DFT results

[r²SCAN] Ag2AuF6Zn [P-1, #2]: mean Au spin magnetic moment including the spin polarization it induces = 1 μ_B
[GW (G0W0@r2SCAN)] ZnAs2 [P21/c]: theoretical minimum direct band gap = 1.00 eV, quasiparticle renormalization factor Z at the VBM = 0.76, CBM quasiparticle weight Z = 0.77, theoretical E_gap with SO coupling = 0.99 eV, theoretical E_g^dir (with SOC) = 0.99 eV; vs experiment: band gap 1.05 eV (a direct gap, at an unstated temperature, from exciton absorption spectra), band gap 0.92 eV